Simulation summary

compound & space group & case & observed & theory & remark & result \\
\hline
SiC3O8 & P3m1 & - & - & PBE & - & hole mass (harmonic mean over directions) 1.478 m_e \\
ordered Mg0.125Zn0.875O & Pm & uniaxial [010] strain of -1.6% & - & rigid-ion Morse (force field) & - & energy relative to the unstrained cell 0.995 meV/atom; uniaxial stress, positive in tension -1.743 GPa \\
Ni2Pt2GeSi3 & Pm & uniaxial [010] strain of +1.6% & - & PBE & - & energy relative to the unstrained cell 1.243 meV/atom; uniaxial stress, positive in tension 1.708 GPa \\
TiMoCo4 & F-43m & uniaxial [111] strain of +1.5% & - & PBEsol & - & lattice constant a 6.566 Å; density 8.908 g/cm³; mean distance to the nearest neighbour 2.440 Å; shortest distance from Co to its first shell of neighbours 2.299 Å; longest distance from Co to its first shell of neighbours 2.345 Å; mean transverse strain -0.379 % \\
Al4TeSeS2 & P3m1 & - & - & LAK & - & hole mass (harmonic mean over directions) 0.309 m_e \\
PbBi & P4/mmm & - & - & PBE & - & density of states within about 0.2 eV of the Fermi level 0.530 states/eV per atom; mean Fermi velocity 11.03 10⁵ m/s \\
MgY2H8 & - & sheet & - & r2SCAN & - & ionization potential 7.1 eV \\
MoWS2Se2 & P-6m2 & +0.75% isotropic strain within the (0001) plane & - & LDA & doubtful & mean electron effective mass 0.37 electron masses \\
WNbS2Se2 & P-6m2 & - & - & LDA (VWN) & - & computed band gap 0.0 eV \\
ordered Ga0.125Al0.875N & P3m1 & - & - & GLLB-SC & - & hole mass (harmonic mean over directions) 0.970 m_e \\
Na2SO & P31m & (0001) plane strained biaxially by +2%, remaining dimensions unchanged & - & PBE & - & mean distance to the nearest neighbour 2.062 Å; shortest distance from Na to its first shell of neighbours 2.296 Å; longest distance from Na to its first shell of neighbours 2.515 Å \\
CSi7 & P-4m2 & - & - & GFN1-xTB (tight binding) & - & volume 19 Å³ per atom \\
GeSi4C4Sn & P3m1 & -0.75% isotropic strain within the (0001) plane & - & rev-vdW-DF2 & - & lattice constant a 3.069 Å; lattice constant c 16.22 Å; density 4.416 g/cm³; mean distance to the nearest neighbour 1.977 Å; shortest distance from Ge to its first shell of neighbours 2.500 Å; longest distance from Ge to its first shell of neighbours 2.500 Å \\
Pb2ZnF6 & I4/mmm & - & - & LDA & - & lowest optical phonon at the zone centre (negative if imaginary) -51.86 cm⁻¹ \\
KScAg4O4 & I-4m2 & at 20 GPa & - & LDA & - & mean electron effective mass 0.29 electron masses \\
arsenolite (As2O3) & Fd-3m & - & band gap 4.0 eV (senarmontite type) & HSE06@PBE & - & computed band gap 5.4 eV \\
BiNbO2 & R-3m & - & - & PBEsol & - & density of states within about 0.2 eV of the Fermi level 0.767 states/eV per atom; mean Fermi velocity 3.444 10⁵ m/s \\
GeSi3C3Sn & P3m1 & -1% isotropic strain within the (0001) plane & - & LDA & - & density of states within about 0.4 eV of the Fermi level 0.179 states/eV per atom \\
SrRu2PbO6 & P4/mmm & at 2 GPa & - & PET-MAD-S 1.6 (machine-learned potential) & - & volume 12 Å³ per atom \\
Ge2CO6 & C222 & - & - & r2SCAN & - & formation energy -1.3 eV per atom \\
ordered In0.5Ga0.5As & R-3m & - & - & vdW-DF-cx & - & density of states within about 0.2 eV of the Fermi level 0.568 states/eV per atom \\
Bi4TeSe3 & R-3m & +2% biaxial strain in the (0001) plane & - & LDA & - & density of states within about 0.2 eV of the Fermi level 0.530 states/eV per atom; energy relative to the unstrained cell 6.150 meV/atom; mean in-plane stress, positive in tension 1.780 GPa \\
Sn3CuO4 & P4mm & -0.8% isotropic strain within the (100) plane & - & LDA & - & computed band gap 0.0 eV \\
rhombohedral BaTiO3 & R3m & [0001] axis strained by +1.6%, remaining dimensions unchanged & BaTiO3 (P4mm): electron mass 6.5 m_e (n-type) & PBEsol & doubtful & mean electron effective mass 1.21 electron masses \\
ordered Ga0.5Al0.5P & P3m1 & uniaxial [11-20] strain of -3% & - & PBEsol & - & energy relative to the unstrained cell 7.854 meV/atom; uniaxial stress, positive in tension -4.181 GPa \\
Co2Pd & P-3m1 & - & - & PBE & - & net magnetic moment 1.3 μB per atom \\
TiPtAl2 & Pmc2_1 & - & - & SCAN & - & computed band gap 0.0 eV \\
CsPbF3 & Amm2 & - & CsPbF3 (Pm-3m): volume 22.12 Å³/atom (diffraction) & vdW-DF-cx & - & volume 22 Å³ per atom \\
La2ZnTi3O10 & I-4m2 & +0.8% isotropic strain within the (110) plane & - & PET-OMAD-S (machine-learned potential) & - & energy relative to the unstrained cell 1.009 meV/atom; mean in-plane stress, positive in tension 1.627 GPa \\
matlockite-type SrFBr & P4/nmm & sheared by +5.4% between the [001] and [110] axes & - & r2SCAN & - & mean electron effective mass 0.52 electron masses \\
Zr3TiN2 & Imma & Ima2 order & - & PW91 & doubtful: it includes the strain energy of another functional's geometry & energy relative to the Amm2 order 6.224 meV/atom \\
cubic BaRuO3 & - & - & - & PBE & - & elastic constant C44 85.39 GPa; Poisson's ratio (Hill average) 0.262; longitudinal speed of sound in a polycrystal 6.039 km/s; transverse speed of sound in a polycrystal 3.429 km/s; elastic Debye temperature 478.4 K \\